* rhombohedral LaAlO3 (R-3c), at 2 GPa: PET-MAD-S 1.6 (machine-learned potential) atomic volume 11 Å³ per atom; vs measured: LaAlO3 (R-3c) at ambient pressure: volume = 10.85 Å³/atom (diffraction)
* In8SeSTe6 (Cmm2), +2% uniaxial strain along [001]: GGA-PBE strain energy 1.037 meV per atom, uniaxial stress σ (positive in tension) 0.518 GPa
* WS3 (P4/nmm), at 0.5 GPa: PBE+D3(BJ) a 6.299 angstrom, cell length c 5.598 angstrom, crystal density 4.187 g/cm³, mean nearest-neighbor separation 2.215 angstrom, d_min(S–first shell) 2.124 angstrom, d_max from S to its first coordination shell 2.307 angstrom
* Au3Ag2In2Sb3 (C2/m, no. 12): GGA-PBEsol crystal density 10.16 g/cm³, mean nearest-neighbor separation 2.793 angstrom, a 13.79 angstrom, unit-cell parameter b 4.418 angstrom, cell length c 10.00 angstrom, lattice angle β of the conventional cell 131.2 degrees
* K4BePAs (R3m, no. 160), [1-100], [0001] shear strain component = +1.12%: HSE06@PBE calculated Eg^dir 1.618 eV
* Ga3N2Sb (P3m1): LDA (remark: doubtful: it includes the strain energy of another functional's geometry) ΔHf -0.4 eV/atom
* guyanaite (HCrO2) (Pmn2_1, no. 31): MACE-MPA-0 (machine-learned potential) (remark: not the ground state) atomic volume 8 Å³ per atom; vs measured: volume = 7.82 Å³/atom (diffraction)
* YGaAlN3 (P3m1, no. 156), at the lattice parameters of InGaAlN3: r²SCAN average high-frequency dielectric constant 5.874